First-principles data

Crystal, Space group, System, Theory, Remark, Result, experiment
TiW, P42/mmc, -, DFT (PBEsol), -, DOS near EF (about ±0.4 eV) 1.310 states/eV per atom; energy relative to the ordered Fd-3m structure 4.955 meV/atom, -
Fe3Pt2, P6_3/mmc, -, vdW-DF-C09, doubtful: it includes the strain energy of another functional's geometry, formation energy per atom 0.5 eV/atom, -
Cd5S3Te2, Imm2, -, DFT (r2SCAN), -, cell volume per atom 29 Å³/atom, -
Hf3TiS8, R-3m, -, rev-vdW-DF2, -, formation energy per atom -1.6 eV/atom, -
ordered Hf0.5Ti0.5O2, P-42_1m, -0.5% biaxial strain in the (001) plane, hybrid DFT (HSE06), -, calculated minimum direct band gap 4.037 eV, -
Fe2Ga2O5, P-3m1, spins alternating (11-20) planes, r2SCAN-L, -, magnetization M 0.0 Bohr magnetons per atom, -
NaSrRhF6, P312, -, DFT (r2SCAN), doubtful, electron band mass 4.78 m_0, -
RaCrF6, R-3m, on the lattice of RaMoF6, DFT (PBEsol), -, calculated VBM–CBM gap 0.0 eV, -
Ge4RuP4, P1, "-2.25% uniaxial strain along [100], other dimensions held", hybrid DFT (HSE06), "doubtful: the k-points may have missed a band edge, or a crossing of bands", calculated VBM–CBM gap 1.9 eV, -
AlGaP2Te4Se4, P1, +1% uniaxial strain along [100], hybrid DFT (HSE06), -, electron band mass 0.62 m_0, -
ytterbium(II) iodide (YbI2), Pnma, -, PBEsol+U, 4f levels left out, calculated VBM–CBM gap 3.2 eV, -
iron antimonate (FeSbO4), I4_1md, -, PET-OMat-S (machine-learned potential), -, compression modulus 175 GPa, -
Zr2TiAg3, P4/mmm, on the lattice of Zr2TiZn3, hybrid DFT (HSE06), -, DOS near EF (about ±0.2 eV) 0.399 states/eV per atom; spin polarisation in the vicinity of the Fermi level -19.39 %; maximum spin magnetic moment on a single atom 1.096 Bohr magnetons, -
GaAlBAs3, Cm, -, DFT (PBEsol), -, lowest ω_opt(Γ) (< 0 if imaginary) 81.33 cm-1, -
CuAg3, Pm-3m, -, DFT (LDA), without LO-TO splitting, maximum zone-center phonon frequency (no LO-TO splitting) 202 cm-1, -
C14H8Se2, P21/c, at 3 GPa, DD-r2SCANH, -, calculated VBM–CBM gap 3.8 eV, -
NaHg2InS4, Cm, -, hybrid DFT (HSE06), -, calculated minimum direct band gap 1.355 eV; median of the optical transition energies 5.657 eV, -
ordered Ti0.5Zr0.5O2, C2/m, +3% uniaxial strain along [001], rigid-ion Morse (force field), -, strain-induced change in total energy 6.471 meV/atom; uniaxial stress (tension positive) 4.895 GPa, -
Cs2Cu2ZrTe4, C222, -1.5% biaxial strain in the (001) plane, PET-OMat-S (machine-learned potential), -, strain-induced change in total energy 2.165 meV/atom; mean in-plane stress (negative in compression) -0.681 GPa, -
VRh2Ga, I4/mmm, -, PBEsol+SOC, -, magnetization M 0.1 Bohr magnetons per atom, -
Sc2PdPt, P4/mmm, -, DFT (PBEsol), -, calculated VBM–CBM gap 0.0 eV, -
Cu2CdSiSe4, I-42m, -, rSCAN, -, electron band mass 0.10 m_0, -
NbWS2Se2, Pm, -, HSE06+D3(BJ), -, calculated VBM–CBM gap 0.0 eV, -
Gd2Pd6In, P-3m1, -, SOGGA, -, magnetization M 1.6 Bohr magnetons per atom, -
In2GaAlN4, Amm2, -, BLYP+D3(BJ), -, calculated VBM–CBM gap 1.0 eV, -
RbMg4Bi3, P4/mmm, -, HSE03, -, calculated VBM–CBM gap 0.9 eV, -
TaGeSe2, P63/mmc, -, r2SCAN+SOC, -, cell volume per atom 22 Å³/atom, -
Pb2TiSiO6, P4/mmm, -, DFT (r2SCAN), -, calculated minimum direct band gap 1.270 eV, -
PbCd2HgSe4, Aem2, -, DFT (PBEsol), -, cell volume per atom 31 Å³/atom, -
arsenic monosulfide (AsS), C2/c, at 6 GPa, HSE06+D3, -, a 9.304 Å; unit cell dimension b 8.401 Å; unit-cell parameter c 8.498 Å; mass density 4.404 g/cm3; mean nearest-neighbour distance 2.215 Å; shortest center-to-vertex distance in the S coordination polyhedron 2.209 Å, "AsS (beta (high-temperature polymorph), monoclinic C2/c): a = 9.962, b = 9.313, c = 8.871 Å (single crystal, single-crystal X-ray diffraction, on the paper's own axes); AsS (realgar, P21/c) at ambient pressure: density 3.591 g/cm³ (298 K, X-ray)"
GeCl3, R-3, -, DFT (LDA), -, cell volume per atom 27 Å³/atom, -
Rb4CuAgP2, C2/m, C2/m order with 33% unlike pairs, hybrid DFT (HSE06), -, formation energy per atom -0.3 eV/atom, -